We ran r2SCAN+rVV10 on VTe2 in P-3m1 and found that its mean atomic volume is 26 A^3/atom. Measurements on VTe2 (C2/m) find a volume of 24.47 Å³/atom (diffraction). When Ba4O3 in R-3m is calculated with r2SCAN, the mean atomic volume is 26 A^3/atom. We ran r2SCAN on In2V2O7 in C2/m and found that its mean atomic volume is 13 A^3/atom. When Cd$_4$ZnTe$_5$ in R3m is calculated with HSE06+D3, the mean atomic volume is 32 A^3/atom.